Calculated properties

Q: What does LDA give for wurtzite-derived MoN4Zn3?
A: The calculated bandgap energy is 2.14 eV.

Task: estimate the GGA-PBEsol result for AlLiP3Ta (#40) (+1.5% shear strain between [001] and [010]).
Answer: calculated bandgap energy 0.00 eV

Task: estimate the PBE+D3(BJ) result for BVCSi (R3m).
Answer: calculated bandgap energy 0.00 eV

Measurements on LaI3 (Cmcm) find a band gap of 3.3 eV.
Q: What does GGA-PBE give for lanthanum(III) iodide (LaI3) (#176)?
A: The calculated bandgap energy is 2.20 eV.